Computed values

crystal, symmetry, system, method, theoretical electronic band gap [eV], experiment
rhombohedral CdInPTe, "R3m, #160", -, GW (G₀W₀@r2SCAN), 0.53, -
Ag3AuSe2, R-3c, -, r2SCAN, 0.47, "Ag3AuSe2 (I4132): band gap 0.9 eV (powder, diffuse reflectance)"
tetragonal Ag2CdVTe4, "I-42m, #121", under uniaxial strain of -0.5% in the [001] direction, PBEsol+DMFT, 0.00, -
rhombohedral ordered MgS0.25Se0.75, "R3m, #160", -, r2SCAN, 3.35, -